Simulation summary

1. tetragonal Al6AgSr [P4/mmm], copper on the silver site, 1 in 4: DFT (r2SCAN) unit-cell parameter a 4.400 angstrom, c-axis lattice parameter 8.433 angstrom, average bond length at the dopant site (8 nearest neighbors) 2.532 angstrom, change in average atomic volume -1.387 %
2. LaRh2P2 [P4/nmm], neutral La vacancy, 40-atom cell, from the pure elements: hybrid DFT (HSE06) (remark: doubtful: it includes the strain energy of another functional's geometry) E_f 5.69 eV
3. rhombohedral Al2Ga2Co3(0001) slab [R-3m], 6.4 Å film: DFT (r2SCAN) average DOS within approximately ±0.2 eV of the Fermi level 0.714 states/eV per atom
4. orthorhombic Zn2AlIr6Nb3Ca3 [F222]: DFT (r2SCAN) volume 19.1 A^3/atom
5. orthorhombic In2Al2SbTe3 [Imm2]: PET-MAD-S 1.6 (machine-learned potential) bulk modulus B 50 GPa
6. monoclinic RhCu2Se4 [P2/m]: DFT (r2SCAN) formation enthalpy -0.31 eV/atom
7. trigonal ZnSnSSe [P3m1], two-dimensional structure, 1 layer: GLLB-SC calculated band gap Eg 2.94 eV
8. monoclinic Al3B5N5P3 [Cm], two-dimensional structure, 2 layers: rVV10 energy of cleavage 0.48 J m⁻²
9. tetragonal ZnRuBaP [P4/nmm]: DFT (r2SCAN) unit-cell parameter a 4.000 angstrom, c-axis lattice parameter 11.95 angstrom, mass per unit volume 5.814 g cm⁻³, average nearest-neighbor distance 2.700 angstrom, smallest interatomic separation 2.318 angstrom
10. delafossite copper indium oxide [R-3m], niobium on the indium site, 25% Nb: DFT (r2SCAN) unit-cell parameter a 3.332 angstrom, c-axis lattice parameter 17.27 angstrom
11. monoclinic Al3Ag8(100) slab [C2/m], 8.8 Å film: MS1 average DOS within approximately ±0.2 eV of the Fermi level 0.311 states/eV per atom
12. trigonal Ni2HfAs2 [P-3m1]: MACE-MPA-0 (machine-learned potential) formation enthalpy -0.60 eV/atom
13. Y3PtIn5 [P31m], Ge substituting for In (9-fold site), 1 in 15: PET-OMat-S (machine-learned potential) energy of substitution -0.57 eV
14. monoclinic ZnSrOTe [P2_1], indium on the zinc site, 1 in 8: DFT-PBEsol (remark: doubtful: the moment doesn't fit the electron count, so bands are partly filled on this k-mesh) M_tot per cell 0.833 Bohr magnetons, maximum atom-resolved spin moment 0.112 Bohr magnetons
15. Fr2KCl3 [P-3m1]: DFT-PBEsol volume 38.8 A^3/atom
16. wolframite-type indium niobate: MACE-MPA-0 (machine-learned potential) volume 12.6 A^3/atom [measured: volume = 11.96 Å³/atom (diffraction)]
17. trigonal Sn6CuAu2Ni3 [P-3m1]: hybrid DFT (HSE06) average DOS within approximately ±0.4 eV of the Fermi level 0.330 states/eV per atom
18. monoclinic SnTaSSe3 [Pm], two-dimensional structure, 1 layer: r2SCAN+rVV10 average DOS within approximately ±0.2 eV of the Fermi level 0.394 states/eV per atom
19. tetragonal Al2CuPt3 [P4/mmm], neutral vacant copper site, 24-atom cell, from the pure elements: DFT-PBEsol E_f 0.98 eV
20. hexagonal Hf4C2SbTe [P-6m2], molybdenum on the antimony site, 1 in 4: DFT (r2SCAN) energy of substitution 2.69 eV
21. trigonal Cd2SrAs2 [P-3m1], copper on the cadmium site, 1 in 12: DFT-PBEsol (remark: doubtful) energy of substitution 0.84 eV
22. Zn2SnSiN4 [Pmn21]: DFT-PBEsol bulk modulus B 177 GPa
23. hexagonal thallium bromide (TlBr) [P6_3/mmc], mercury on the thallium site, 1 in 18: r2SCAN+rVV10 M_tot per cell 1 Bohr magnetons, maximum atom-resolved spin moment 0.428 Bohr magnetons
24. hexagonal ScRbSe2O6 [P6_3mc], fluorine on the oxygen site (4-fold site), 1 in 24: r2SCAN+rVV10 (remark: doubtful: it includes the strain energy of another functional's geometry) energy of substitution -0.48 eV